{"formula": "FeB-type YNi", "xc": "PBEsol", "E_form [eV per atom]": -0.42}
{"formula": "orthorhombic Tl2Cu2SnS4", "sg": "Ibam", "xc": "r2SCAN", "E_form [eV per atom]": -0.42}
{"formula": "orthorhombic thallium selenate", "sg": "Pnma", "xc": "BLYP", "remark": "it relaxed far from the starting structure", "E_form [eV per atom]": -0.85, "lab value": "formation enthalpy -635.8 kJ/mol, or -0.9414 eV/atom (298.15 K, solubility measurements)"}
{"formula": "zirconium tin carbide MAX phase", "xc": "PBE", "E_form [eV per atom]": -0.81}
{"formula": "jadarite NaLiHSiB3O8", "xc": "vdW-DF3-opt2", "E_form [eV per atom]": -2.47}
{"formula": "fluorite-type lanthanum dihydride", "xc": "PBEsol", "E_form [eV per atom]": -0.68, "lab value": "formation enthalpy -48.3 kcal/mol (298 K)"}
{"formula": "vaesite (nickel disulfide)", "xc": "r2SCAN", "E_form [eV per atom]": -0.44, "lab value": "formation enthalpy -131.4 kJ/mol (298 K)"}
{"formula": "B2 HfRh", "xc": "B3LYP", "E_form [eV per atom]": -1.00, "lab value": "formation enthalpy -191.6 kJ/mol (experimental value quoted from Topor and Kleppa)"}
{"formula": "monoclinic sodium hexatitanate", "sg": "C2/m", "xc": "LAK", "E_form [eV per atom]": -3.19, "lab value": "formation enthalpy -6320 kJ/mol (powder, 298.15 K, hydrofluoric acid solution calorimetry)"}
{"formula": "orthorhombic NaB15", "sg": "Imma", "xc": "RPBE", "E_form [eV per atom]": -0.05}
{"formula": "alpha-tin selenide", "xc": "PBE0", "E_form [eV per atom]": -0.44, "lab value": "formation enthalpy -21.7 kcal/mol, or -0.471 eV/atom (298 K, hot-zone calorimetry)"}
{"formula": "cubic thulium(III) sulfide", "sg": "Ia-3", "xc": "revTPSS", "E_form [eV per atom]": -2.14}
{"formula": "tolbachite (copper(II) chloride)", "xc": "MS2", "E_form [eV per atom]": -0.63, "lab value": "formation enthalpy -220.1 kJ/mol (298 K)"}
{"formula": "brown phase BaNd2CuO5", "xc": "RPBE", "E_form [eV per atom]": -2.39}
{"formula": "tetragonal zircon bismuth vanadate", "sg": "I4_1/amd", "xc": "PBE0", "E_form [eV per atom]": -1.99}
{"formula": "Mn2ZnAs2", "sg": "P-3m1", "xc": "RPBE", "E_form [eV per atom]": -0.03}
{"formula": "tiemannite (mercury selenide)", "xc": "MACE-MPA-0 (a learned potential that was trained on PBE), at its own relaxed structure and not DFT's", "E_form [eV per atom]": -0.22, "lab value": "formation enthalpy -58.6 kJ/mol (sphalerite)"}
{"formula": "elpasolite cesium silver bismuth bromide", "xc": "BEEF-vdW", "E_form [eV per atom]": -1.20}
{"formula": "cubic AuGa2", "sg": "Fm-3m", "xc": "RPBE", "E_form [eV per atom]": -0.24}
{"formula": "monoclinic Li2SO4·H2O", "sg": "P2_1", "xc": "BEEF-vdW", "E_form [eV per atom]": -1.63, "lab value": "formation enthalpy -411.57 kcal/mol for Li2SO4(H2O) (298 K)"}
{"formula": "PdSe", "sg": "P42/mbc", "xc": "r2SCAN-L", "E_form [eV per atom]": -0.36}
{"formula": "L12 Fe3Pt", "xc": "r2SCAN+rVV10", "E_form [eV per atom]": -0.15}
{"formula": "wakefieldite (yttrium orthovanadate)", "xc": "vdW-DF-cx", "E_form [eV per atom]": -3.15}
{"formula": "orthorhombic Bi2Fe4O9", "sg": "Pbam", "xc": "HSEsol", "E_form [eV per atom]": -1.59}